Simulation summary

Formula; Space group; Theory; Remark; Formation energy per atom [eV per atom]; observed
Mo3W2Ta; No. 139; optB88-vdW; doubtful: it includes the strain energy of another functional's geometry; -0.09; -
CuFe; No. 123; MACE-MPA-0 (machine-learned potential); -; 0.15; CuFe (alloy, Fm-3m): formation enthalpy = 25.99 kJ/mol (DSC heat of decomposition into Fe and Cu)